Computed values

Formula; Symmetry; Case; Method; Remark; Result; measured
BaH2; Pnma; -; RPBE; -; calculated band-gap energy 3.07 eV; -
β-GaN; -; -; AM05; without LO-TO splitting; ω_max(Γ) 535 cm⁻¹; highest zone-centre phonon 552 cm⁻¹
K2PdSe10; Pbam; on the r2SCAN+rVV10 structure; LC-ωPBE; -; calculated minimum vertical gap between the valence and conduction bands 6.29 eV; -
Ge3V5; I4/mcm; -; r2SCAN+rVV10; -; spin moment at the V site 0.96 μ_B; -